DFT results

In₂GaAlO₆ (#187) (shear strain of +3% between the [0001] and [112̄0] directions) was studied in PW91, where its calculated min. direct gap equals 1.732 eV.
Within HSE06@PBE, Ga₃AlO₆ (#8) (-1.5% (001) biaxial strain) is found to have a calculated min. direct gap of 4.677 eV. As measured, Al0.5Ga1.5O3 (alloy, monoclinic beta, C2/m) has a band gap of 5.15 eV (film, XPS energy loss onset).
W₄Se₇Te (#6) (-1.6% (001) biaxial strain) was studied in HSE06@PBE, where its calculated min. direct gap equals 1.472 eV.
GeSi₂ (#44) (+1.6% (001) biaxial strain) was studied in GFN1-xTB (tight binding), where its calculated min. direct gap equals 0.673 eV.
YScGaN₃ (#107) was studied in PBE, where its calculated min. direct gap equals 0.607 eV.
Within PBE0, InAlPAs (Pmm2) (-1.2% biaxial strain in the (001) plane) is found to have a calculated min. direct gap of 2.291 eV.
Within PBEsol, NaSi (#142) is found to have a calculated min. direct gap of 0.836 eV.
CsAu2Br3 (Cmcm) (on the lattice of CsAu2I3) was studied in HSE06@PBE, where its calculated min. direct gap equals 2.454 eV.